Within HSE03, the potassium lithium chromium oxide KLiCrO<sub>4</sub> (I-4, no. 82) ((001) biaxial strain, ε = +1%) is found to have a theoretical smallest direct gap of 4.388 eV.
CCaO<sub>3</sub> (R32, no. 155) was studied in HSE, where its theoretical smallest direct gap equals 7.359 eV.
C4H6N6Se3 (C2/c) was studied in HSE06+D3, where its theoretical smallest direct gap equals 2.165 eV.
the strontium calcium bismuth selenide Sr<sub>2</sub>Ca<sub>2</sub>Bi<sub>2</sub>Se (I4/mmm, no. 139) (at a pressure of 1 GPa) was studied in PBEsol0, where its theoretical smallest direct gap equals 1.421 eV.
Within RS-DDH, C<sub>18</sub>H<sub>12</sub>N<sub>4</sub> (P-1, no. 2) is found to have a theoretical smallest direct gap of 2.996 eV.
Within HSE06@PBE, ordered CdSe<sub>0.75</sub>Te<sub>0.25</sub> (Cm, no. 8) ((100) biaxial strain, ε = +2.4%) is found to have a theoretical smallest direct gap of 1.106 eV.
In4B3P7 (Imm2) (at 12 GPa) was studied in WC (remark: doubtful: the gap is so narrow that the bands may be crossed or inverted), where its theoretical smallest direct gap equals 0.235 eV.
Within HSE, Al2B2P3As (P3m1) is found to have a theoretical smallest direct gap of 0.995 eV, a shear modulus (Hill average) of 69.64 GPa, a Young's modulus (Hill average) of 172.0 GPa, an elastic constant C11 of 202.6 GPa, an elastic constant C12 of 47.42 GPa and an elastic constant C13 of 44.91 GPa.
the tungsten oxide W<sub>2</sub>O<sub>5</sub> (C2/c, no. 15) ((001) biaxial strain, ε = -3%) was studied in HSE (remark: doubtful), where its theoretical smallest direct gap equals 0.562 eV.
Within GW (G0W0 from HSE06), C18H10Cl2O2S2 (P-1) (at 0.5 GPa) is found to have a theoretical smallest direct gap of 3.248 eV. Experimentally, C18H10Cl2O2S2 (P-1) at ambient pressure has an optical gap of 2.08 eV (295 K, optical spectroscopy).
C<sub>6</sub>H<sub>8</sub>O<sub>4</sub> (P1, no. 1) (at a pressure of 2 GPa) was studied in r2SCAN+D3(BJ), where its theoretical smallest direct gap equals 3.590 eV.
Within HSEsol, ordered Ba<sub>0.5</sub>Ca<sub>0.5</sub>Al<sub>2</sub>Se<sub>2</sub>Te<sub>2</sub> (C222, no. 21) (uniaxial [010] strain of +1.5%, laterally clamped) is found to have a theoretical smallest direct gap of 3.252 eV.
Within B3PW91, ordered W<sub>0.5</sub>Mo<sub>0.5</sub>Se<sub>0.75</sub>Te<sub>1.25</sub> (Cm, no. 8) (at a pressure of 8 GPa) is found to have a theoretical smallest direct gap of 1.786 eV.
Within M06-HF, La4PtO8 (Cmmm) (at 3 GPa) is found to have a theoretical smallest direct gap of 10.16 eV.
Within ωB97X, AlB<sub>2</sub>N<sub>2</sub>P (P3m1, no. 156) (at a pressure of 2 GPa) is found to have a theoretical smallest direct gap of 6.698 eV.
Within M05-2X, the tin platinum sulfide SnPtS<sub>4</sub> (C2/m, no. 12) is found to have a theoretical smallest direct gap of 4.596 eV.
Within DSH, O<sub>6</sub>Sb<sub>2</sub>Te (Aea2, no. 41) is found to have a theoretical smallest direct gap of 2.079 eV and a median energy of the optical transitions of 8.159 eV.
Within r²SCAN, the bismuth bromide BiBr<sub>3</sub> (R-3, no. 148) is found to have a theoretical smallest direct gap of 3.192 eV.
Within HSE06+D3, Ga<sub>2</sub>In<sub>4</sub>Se<sub>3</sub>Te<sub>3</sub> (P3m1, no. 156) ((0001) biaxial strain, ε = +2.4%) is found to have a theoretical smallest direct gap of 0.528 eV, an energy relative to the unstrained cell of 8.566 meV/atom and a mean in-plane stress, positive in tension of 1.789 GPa.
ordered Hf<sub>0.75</sub>Zr<sub>0.25</sub>S<sub>2</sub> (R-3m, no. 166) was studied in r2SCAN0, where its theoretical smallest direct gap equals 2.626 eV.
the copper silver aluminum oxide Cu<sub>3</sub>AgAl<sub>4</sub>O<sub>8</sub> (R-3m, no. 166) was studied in r²SCAN, where its theoretical smallest direct gap equals 2.043 eV.
Br<sub>2</sub>CdI<sub>4</sub>InRb (C2, no. 5) was studied in GGA-PBEsol, where its theoretical smallest direct gap equals 2.045 eV.
Within r2SCAN0, C<sub>5</sub>H<sub>13</sub>N<sub>3</sub>O<sub>3</sub> (P-1, no. 2) ((001) biaxial strain, ε = -1%) is found to have a theoretical smallest direct gap of 6.835 eV.
Bi<sub>3</sub>ClO<sub>4</sub> (P4/mmm, no. 123) was studied in HSE, where its theoretical smallest direct gap equals 2.575 eV.
Within GW (G0W0 from r2SCAN), BaGeNa<sub>2</sub>SSe<sub>3</sub> (P1, no. 1) is found to have a theoretical smallest direct gap of 3.481 eV.
Within optB88-vdW, Ba<sub>3</sub>OP<sub>2</sub>Zn (P4/mmm, no. 123) is found to have a theoretical smallest direct gap of 0.645 eV.
the zinc lutetium aluminum selenide ZnLuAlSe<sub>4</sub> (I-4, no. 82) was studied in HSE, where its theoretical smallest direct gap equals 3.632 eV and its hole mass (harmonic mean over directions) equals 1.529 m_e.
Within DFT-LDA, C<sub>4</sub>HClN<sub>2</sub>S<sub>2</sub> (P2<sub>1</sub>/c, no. 14) is found to have a theoretical smallest direct gap of 1.385 eV.
Within HSE, the lead tin selenide Pb<sub>5</sub>Sn<sub>2</sub>Se<sub>7</sub> (Immm, no. 71) is found to have a theoretical smallest direct gap of 0.357 eV.
Within HSE, the tungsten oxide WO<sub>3</sub> (P4/nmm, no. 129) is found to have a theoretical smallest direct gap of 1.730 eV. Measurements on WO3 (P21/c) find a smallest direct gap of 3.5 eV (direct optical gap, photoelectrochemical).
Within vdW-DF-cx, BaGa<sub>2</sub>O<sub>7</sub>P<sub>2</sub> (R32, no. 155) (fixed BaGa<sub>2</sub>B<sub>2</sub>O<sub>7</sub> cell) (remark: doubtful: a control may not isolate what it is meant to, or may not be quite as described) is found to have a theoretical smallest direct gap of 3.879 eV.
AlGeHSr (P3m1, no. 156) ((10-10) biaxial strain, ε = +2%) was studied in HSE06@PBE, where its theoretical smallest direct gap equals 1.598 eV.